When BaRuO4 [I41/a] is calculated with DFT-r2SCAN, the shear modulus is 21 GPa and the Young's modulus is 56 GPa.
When Th3PS2 [Immm] is calculated with DFT-r2SCAN, the calculated band gap is 0.00 eV.
When V5GaC2 [Immm] is calculated with DFT-r2SCAN, the net magnetic moment is 0.00 μB per atom.
We ran DFT-r2SCAN on LiIrSn4 [I4/mcm] and found that its net magnetic moment is 0.00 μB per atom.
We ran G₀W₀@HSE06 (with r2SCAN's spin-orbit coupling added) on half-Heusler ScRhTe (start: HSE06) and found that its least direct gap by G0W0 from HSE06 with spin-orbit coupling is 0.83 eV and its excess of the least direct gap over the band gap by G0W0 from HSE06 with spin-orbit coupling is 0.00 eV.
We ran DFT-HSE06 on BaSrBiSbO6 [R3] and found that its net magnetic moment is 0.00 μB per atom.
When CaPd5 [P6/mmm] is calculated with DFT-r2SCAN, the volume is 17.9 Å³ per atom. Measurements on it find a volume of 16.15 Å³/atom (diffraction).
We ran DFT-r2SCAN on FeAlSi [Fddd] and found that its volume is 13.1 Å³ per atom.
When tetragonal diplatinum silicide is calculated with DFT-r2SCAN, the net magnetic moment is 0.00 μB per atom.
We ran DFT-r2SCAN on K-phase YSiO2N [C2/c] and found that its bulk modulus is 126 GPa.
We ran G0W0 with the Bethe-Salpeter equation (from r2SCAN) on Li3BiO4 [P2/c] and found that its energy of the lowest direct exciton by G0W0 and the Bethe-Salpeter equation is 3.34 eV and its binding energy of the lowest singlet exciton on G0W0's levels is 0.51 eV.
When Ag4As2O5 [Pnna] is calculated with DFT-r2SCAN, the net magnetic moment is 0.00 μB per atom.
We ran DFT-r2SCAN on TiCu3 [Pmmn] and found that its shear modulus is 58 GPa and its Young's modulus is 155 GPa.
We ran r2SCAN+rVV10 on In3GaAs4 [P-43m] and found that its bulk modulus is 22 GPa.
When a (0 0 1) slab of Cu2HgSnTe3Se [Cm] is calculated with DFT-r2SCAN, the surface energy is 0.28 J/m².
We ran r2SCAN with spin-orbit coupling on Li2AgBi [F-43m] and found that its inversion energy by r2SCAN (negative if inverted) is -1.16 eV.
We ran r2SCAN+U on Sr3RuO6 [R-3] (remark: the magnetic order is undecided) and found that its net magnetic moment is 0.00 μB per atom.
When the (20-3) surface of BaN2 [C2/c] is calculated with DFT-PBEsol, the surface energy is 0.58 J/m².
When Zr4SiC3 [P63/mmc] is calculated with DFT-r2SCAN, the net magnetic moment is 0.00 μB per atom.
We ran HSE06 fit to orders on SnVO4 [Cmmm] (transition: Curie) and found that its mean-field Curie temperature by the fit to orders in HSE06 is 38 K, its Curie-Weiss temperature by the fit to orders in HSE06 is 38 K, its magnon bandwidth by the fit to orders in HSE06 is 46 meV and its spin-wave stiffness by the fit to orders in HSE06 is 8 meV Å².
When NaAlPH [P3m1] is calculated with DFT-HSE06, the calculated least direct gap is 3.86 eV.
We ran AMSET (on r2SCAN's bands) on SbAsSe3 [Pnma] (light: sun, lifetime: 1, gap: HSE06, bands: semilocal) and found that its mobility of electrons in the cell is 85.3 cm²/(V s) and its mobility of holes in the cell is 8.1 cm²/(V s).
We ran DFT-r2SCAN on the (10-10) surface of Mn3Pt [P63/mmc] and found that its surface energy is 1.84 J/m².
When La4Mo2O11 [P42/n] is calculated with r2SCAN+U, the net magnetic moment is 0.00 μB per atom.